Simulation summary

Q: What does r2SCAN give for Ca4Ag2AuIn (space group R-3m)?
A: The incompressibility is 44 GPa.

Task: estimate the r2SCAN result for ZrS2 (space group Fd-3m).
Answer: incompressibility 44 GPa
Measurements on ZrS2 (P-3m1) find a bulk modulus of 32.7 GPa (powder, synchrotron XRD without pressure medium).

Task: estimate the r2SCAN result for LaY5S6 (space group C2/m).
Answer: incompressibility 97 GPa

Q: What does r2SCAN give for LaYPd4Si4 (space group P4/mmm)?
A: The incompressibility is 135 GPa.

Task: estimate the r2SCAN+rVV10 result for NaAuTe (space group P63/mmc).
Answer: incompressibility 39 GPa

Q: What does r2SCAN give for LaAuIn3 (space group I4mm)?
A: The incompressibility is 72 GPa.

Task: estimate the r2SCAN result for TmAuAl (space group Pnma).
Answer: incompressibility 109 GPa

Q: What does r2SCAN give for V2NiGa (space group Immm)?
A: The incompressibility is 153 GPa.

Q: What does r2SCAN give for Sr2Ag3Au (space group Cm)?
A: The incompressibility is 51 GPa.

Q: What does r2SCAN give for MgNi4Sn6 (space group I-42m)?
A: The incompressibility is 92 GPa.

Q: What does r2SCAN give for La2YIr9 (space group R-3m)?
A: The incompressibility is 204 GPa.

Q: What does r2SCAN+rVV10 give for CdZnSe2 (space group R3m)?
A: The incompressibility is 59 GPa.

Q: What does r2SCAN give for Mg2Co3Cu (space group R-3m)?
A: The incompressibility is 111 GPa.

Q: What does r2SCAN give for Pd8GaAs2 (space group Immm)?
A: The incompressibility is 155 GPa.

Task: estimate the r2SCAN result for CuMnFeTe4 (space group P4122).
Answer: incompressibility 56 GPa

Task: estimate the r2SCAN result for Zr2V4Ga3N3 (space group C2/c).
Answer: incompressibility 151 GPa

Q: What does r2SCAN give for Ba2PdGa10 (space group I4/mmm)?
A: The incompressibility is 62 GPa.

Q: What does r2SCAN give for Zr4In2CP (space group P-3m1)?
A: The incompressibility is 114 GPa.

Task: estimate the r2SCAN+U result for Nd3MoO7 (space group P212121).
Answer: incompressibility 121 GPa

Q: What does r2SCAN give for KAl9O14 (space group P21/c)?
A: The incompressibility is 165 GPa.

Q: What does r2SCAN give for Zr4TaRu5 (space group P4/mmm)?
A: The incompressibility is 205 GPa.

Task: estimate the r2SCAN result for Sc3IrCu (space group Cmcm).
Answer: incompressibility 96 GPa

Q: What does r2SCAN give for Ta2Nb2Pd (space group Fmmm)?
A: The incompressibility is 192 GPa.

Q: What does r2SCAN give for VFe2 (space group I4/mmm)?
A: The incompressibility is 158 GPa.